PbGeS2Se2 (C2/m) by rVV10 → mean atomic volume 23.6 Å³ per atom
ferroelectric NaNO2, pressure: 5 GPa by PBEsol+D3 → mean atomic volume 11.3 Å³ per atom; vs observed: NaNO2 (Imm2) at ambient pressure: volume = 13.92 Å³/atom (diffraction)
zinc blende AlP, +3% equibiaxial strain in (111) by WC → mean atomic volume 21.5 Å³ per atom
Sr2Cr3As2O2 (I-4m2), -3% equibiaxial strain in (001) by DFT (PBEsol) → mean atomic volume 15.8 Å³ per atom